Computed values

Cu2C2N2SeS [Pm] by HSE06 → mean atomic volume 19 Å³/atom
monoclinic ZrSi2O6 [C2/c] by HSE06 → mean atomic volume 13 Å³/atom
orthorhombic Cs4H3Br [Pmmm] by HSE06 → mean atomic volume 39 Å³/atom
monoclinic SnSi7GeC [Cm] by PBEsol → mean atomic volume 19 Å³/atom
monoclinic Ga2CuSc2 [C2/m] by PET-OMat-S (machine-learned potential) → mean atomic volume 18 Å³/atom
AlIn4As2Sb3 [Cm] by PET-MAD-S 1.6+D3(BJ) (machine-learned potential) → mean atomic volume 31 Å³/atom
ScAl4N5 [Immm] by HSE06 → mean atomic volume 9 Å³/atom
MnPd4 [I4/m] by r²SCAN (remark: not the ground state) → mean atomic volume 15 Å³/atom
trigonal Ru2PbO6 [P-31m] by r²SCAN → mean atomic volume 13 Å³/atom
tetragonal Pt2Ti2Mg [P4/mbm] by PBEsol → mean atomic volume 17 Å³/atom
monoclinic HgCd5O6 [C2/m] by r²SCAN+D3(BJ) → mean atomic volume 13 Å³/atom
Sr4Cu4BiSb3 [Imm2] by PBEsol → mean atomic volume 26 Å³/atom
trigonal AgYS2 [P3m1] by SCAN+rVV10 → mean atomic volume 23 Å³/atom
tetragonal ZnCaBaN2 [I4mm] by AM05 → mean atomic volume 19 Å³/atom
tetragonal MgPb4Te2SSe2 [I4mm] by PBEsol → mean atomic volume 29 Å³/atom
scheelite VScO4 by r²SCAN → mean atomic volume 10 Å³/atom; vs observed: VScO4 (I41/amd): volume = 11.79 Å³/atom (296 K, diffraction)